Co3Zn2O8 (space group P63mc), Mg substituting for Zn (4-fold site), 1 in 4 by r²SCAN -> calculated width of the largest electronic gap close to E_F 0.470 eV, calculated highest occupied to lowest unoccupied eigenvalue gap 0.470 eV
Fe2P-type CoNiP by GGA-PBE (remark: doubtful) -> density of states within about 0.4 eV of the Fermi energy 0.580 states/eV per atom
Pt2Mo-type VNi2 (space group Immm) by MACE-MPA-0 (machine-learned potential) -> volume per atom 12 Å^3/atom; vs expt.: volume 11.57 Å³/atom (diffraction)
Ba2ScTaO6 (space group P4/mmm, no. 123) by MACE-MPA-0 (machine-learned potential) -> volume per atom 14 Å^3/atom
PbSn (space group R-3m), (11-20) surface, 5.1 Å film by MACE-MPA-0 (machine-learned potential) -> surface energy γ 0.3 J/m²
Lu2TaNbO8 (space group P2, no. 3) by r2SCAN0 -> calculated width of the largest electronic gap close to E_F 6.284 eV, calculated highest occupied to lowest unoccupied eigenvalue gap 6.284 eV
GeSe2 (space group I-42d, no. 122), (110) surface plane, slab thickness = 15.0 Å by HSE -> calculated bandgap energy 2.3 eV; vs expt.: bulk GeSe2 (amorphous, glass): optical gap 2.24 eV (approximate)
Hf3Zr (space group Pmm2) by PET-OMAD-S (machine-learned potential) -> formation energy per atom 0.0 eV atom⁻¹
Re3MoO12 (space group P4/mmm), F substituting for O (site 4 of 4), 1 in 24 by GGA-PBEsol -> substitutional energy -0.9 eV
TaNbN2 (space group P-6, no. 174), carbon incorporated on the nitrogen sublattice, 1 of 18 replaced by GGA-PBEsol -> lattice parameter a 5.190 Å, c-axis lattice parameter 5.796 Å, average distance from the impurity site to the 5 nearest atoms 2.135 Å, per-atom volume change ΔV/V_0 0.254 %
CuFe5Se6 (space group P-3m1) by GGA-PBEsol -> density of states within about 0.4 eV of the Fermi energy 0.951 states/eV per atom, DOS spin polarization near E_F -16.62 %, largest local spin magnetic moment μ_spin 2.034 Bohr magnetons
C54 TiGe2 (space group Fddd), (001) surface, 10.9 Å film by r²SCAN -> surface energy γ 1.7 J/m²